First-principles data

Co2B, (101) film, about 8 Å thick, with C for the outermost B by PBEsol -> work function 4.63 eV
AuBi2, (111) film, about 8 Å thick by PBEsol -> work function 4.11 eV
GeSb₂Se₂Te₂, neutral germanium-on-antimony antisite defect (Ge(Sb)) (next to 6 Te) in a sheet, 28-atom supercell by RPBE (remark: doubtful) -> work function 5.58 eV
Ti₂CrN₃ [Immm], (001) slab, 17.5 Å thick film by r²SCAN -> work function 3.29 eV
TaWMo2Si8 [Cmm2], (010) surface, 11.8 Å film by revPBE -> work function 4.28 eV
FeTi₂S₄ [C2/m], (001) slab, 10.0 Å thick film by PBE (remark: doubtful) -> work function 4.81 eV
PtNi2 [P-3m1], (10-11) surface, 6.4 Å film by PBEsol -> work function 5.19 eV
HfSe [P-6m2], (11-20) slab, 8.7 Å thick film by r²SCAN -> work function 3.53 eV
SnSTe, two-dimensional crystal by PBE (remark: doubtful) -> work function 5.51 eV
MnFeNi [P3m1], (11-20) slab, 6.1 Å thick film by vdW-DF-C09 (remark: doubtful) -> work function 4.27 eV
LiAg [P6₃/mmc], (10-10) slab, 12.7 Å thick film by PW91 -> work function 3.15 eV
full-Heusler FeCo₂Ge, (110) slab, 6.0 Å thick film by PBEsol -> work function 4.86 eV
In₃Sr [P6₃/mmc], (0001) slab, 10.0 Å thick film by PBE -> work function 3.11 eV
Sn2SbBr [P-6m2], (11-20) surface, 8.5 Å film by PBEsol (remark: doubtful) -> work function 4.33 eV
ordered HfTe₁.₅S₁.₅, neutral tellurium-on-sulfur antisite defect (Te(S)) (site 3 of 3) in a sheet, with +1% equibiaxial in-plane strain applied to a 32-atom cell by r²SCAN -> work function 4.80 eV
SiSSe, arsenic-on-selenium substitution (As(Se)) in a sheet, 1 out of 12 by PBE+D3(BJ) (remark: doubtful) -> work function 5.50 eV
NbCd₃, (111)-cut slab, film thickness ~12 Å by PBEsol -> work function 4.16 eV
Ti2PBr [P-6m2], (11-20) surface, 6.7 Å film by vdW-DF2 -> work function 3.67 eV
PtTe2 [P-3m1], (11-20) surface, 10.1 Å film by PBEsol -> work function 4.86 eV; vs measured: PtTe2 (1T, P-3m1): work function = 4.65 eV (single crystal, (001) face, ultraviolet photoelectron spectroscopy)
LiPt [P-6m2], (11-20) surface, 5.5 Å film by PBEsol (remark: doubtful) -> work function 4.16 eV
D022 TiAl3 [I4/mmm], (100) surface, 3.8 Å film by WC -> work function 4.25 eV
Si₂CGe [R3m], (11-20) slab, 8.3 Å thick film by PBE -> work function 4.38 eV
NiAs-type IrSn [P6₃/mmc], (10-10) slab, 10.4 Å thick film by r²SCAN -> work function 4.48 eV
Ti4CN3 [P4/mmm], (110) surface, 6.3 Å film by WC -> work function 3.11 eV